{"compound": "strontium tin lead silicide (Sr₂SnPbSi)", "space_group": "#6", "system": "+2.4% biaxial strain in the (010) plane", "method": "r2SCAN", "computed band gap [eV]": 0.00}
{"compound": "RbAlPH", "space_group": "#186", "system": "+1.5% biaxial strain in the (0001) plane", "method": "TASK", "computed band gap [eV]": 3.42}
{"compound": "Au-In-Sn compound AuInSn", "space_group": "#186", "method": "HISS", "computed band gap [eV]": 0.00}
{"compound": "MgZnO2", "space_group": "Pmmn", "system": "+3% biaxial strain in the (100) plane, other dimensions held", "measured": "MgZnO2 (alloy, P63mc): band gap 4.5 eV (film)", "method": "optB88-vdW", "computed band gap [eV]": 2.04}
{"compound": "lithium oxide (LiO)", "space_group": "#136", "measured": "LiO (P63/mmc): optical gap 3.0 eV (powder, 295 K, UV/Vis diffuse reflectance)", "method": "DD-RSH-CAM", "computed band gap [eV]": 9.02}
{"compound": "hafnium zirconium tin selenide (Hf₂ZrSnSe₈)", "space_group": "#12", "method": "LDA", "computed band gap [eV]": 0.00}
{"compound": "RbNaPH", "space_group": "#156", "system": "on the lattice of KNaPH", "method": "HSE06", "computed band gap [eV]": 2.07}
{"compound": "Hf2MoPd", "space_group": "P4/mmm", "method": "HSE06", "computed band gap [eV]": 0.00}
{"compound": "PtPd6Au", "space_group": "Fm-3m", "method": "GAM", "computed band gap [eV]": 0.00}
{"compound": "CsPbBr3", "space_group": "I4/mcm", "method": "HSE06", "computed band gap [eV]": 2.55}
{"compound": "CsHF", "space_group": "#12", "method": "DD-RSH-CAM", "computed band gap [eV]": 11.00}
{"compound": "Ti8Ni2AgPd", "space_group": "I4/mmm", "method": "BEEF-vdW", "computed band gap [eV]": 0.00}
{"compound": "ordered In₀.₂₅Ga₀.₇₅P₀.₇₅Sb₀.₂₅", "space_group": "#156", "method": "PBE0", "computed band gap [eV]": 0.94}
{"compound": "ordered Ca₂SnSe₃.₅S₀.₅", "space_group": "#6", "method": "HSE06", "computed band gap [eV]": 0.97}
{"compound": "sodium lithium magnesium telluride (NaLiMgTe₂)", "space_group": "#156", "method": "ωB97X", "computed band gap [eV]": 7.08}
{"compound": "ordered In₀.₂Al₀.₈As₀.₈Sb₀.₂", "space_group": "#119", "system": "on the lattice of GaAl4As4Sb", "method": "HSE06", "computed band gap [eV]": 1.73}